DFT results

a hydrogen-like model (on r2SCAN+rVV10's band mass) gives arsenic incorporated on the selenium sublattice (AsSe) in WMo₃Se₈ (P6̄m2) (remark: a hydrogen-like estimate) a deepest defect level measured from the nearest band edge of 0.09 eV and a dopant acceptor level above the VBM of 0.09 eV. r²SCAN predicts that PdAl₃₅N₃₆ (P3m1) has a cell volume per atom of 10.5 Å^3/atom. r²SCAN gives Al2GeSe (I-42d) a volumetric mass density of 3.60 g cm⁻³, a signed distance to the hull of all other phases (positive above) of 13 meV/atom and an atomisation energy per atom of 3.83 eV atom⁻¹. an optimally tuned hybrid (PBE-based, with a spin-orbit correction) gives SrPb₃S₄ (R3̄m) a theoretical Eg^dir − Eg (optimally tuned hybrid) of 0.00 eV. HSE predicts that fluoralforsite (barium fluoride phosphate) has a theoretical band gap Eg of 7.00 eV. HSE predicts that Cu2MgSnSe4 (I-4) has a theoretical minimum direct energy gap of 1.00 eV. a hybrid's calculation of manganese's light (HSE06 ΔSCF on r2SCAN+U's structure, scaled to measurement) predicts that CaInI3 (Cmcm) has an emission energy Eem of Mn²⁺ of 2.04 eV. r²SCAN predicts that V₅AlC₂ (Immm) has a bulk modulus B of 224 GPa. HSE gives Ba₁₆Hf₃Ti₁₂SnO₄₈ (I4mm) a heat of formation of -3.20 eV atom⁻¹. an optimally tuned hybrid (PBE-based) predicts that SrZrO3 (Pnma) has a tuned percentage of short-range HF exchange of 25.8 % and a spread of the WF selected for tuning of 1.27 Å². r²SCAN predicts that a (201) slab of Zr₃TiC₄ (Cmmm) has an electron work function of 4.10 eV. r²SCAN predicts that Cu2ZnAl (Pmm2) has a bulk modulus B of 126 GPa.